Compound; Symmetry; System; Theory; Vacuum work function [eV]; observed
PdNiGe2; Pmn21; (100) surface, 7.0 Å film; r²SCAN; 4.59; -
hexagonal diamond Sn(0001); #194; 11.3 Å film, hydrogen-capped; PBE+D3(BJ); 4.47; -
ZrTi2N3; I4/mmm; (110) surface, 4.4 Å film; PBEsol; 2.53; -
ordered NbAs0.5P0.5(010); #7; 9.6 Å film; PBEsol; 4.02; -
1T'-MoTe2; -; two-dimensional structure, 2 layers; PBE+D2; 4.42; MoTe2 (1T' (monoclinic), P21/m): work function 4.5 eV (film, UPS)
ordered MgSn0.5Si0.5N2(100); #82; 7.1 Å film; PBEsol; 5.42; -
HfMoN2(11-20); #187; 5.9 Å film; PBE; 3.53; -
Co2Cu2Al; Imm2; (110) surface, 4.1 Å film; rVV10; 4.90; -
In(111); #229; 5.5 Å film; LDA; 4.36; In (I4/mmm): work function 4 eV
D022-TiGa3(100); #139; 3.7 Å film; PBE; 3.81; -
TaTiRu2; -; (110) film, about 9 Å thick, with Co for the outermost Ru; PBE; 4.18; -
PdNiSi2(110); #25; 6.8 Å film; PBEsol; 4.85; -
fcc Cu(001); -; 19.6 Å film; r2SCAN+rVV10; 4.63; work function 4.59 eV (fcc, single crystal, (001) face)
PtGe2; -; (010) film, about 12 Å thick, with Pb for the outermost Ge; PBEsol; 4.13; -
Zr2CN(110); #123; 6.9 Å film; LDA; 3.38; -
BiSbTe; P3m1; (11-20) surface, 8.8 Å film; PBE; 3.91; -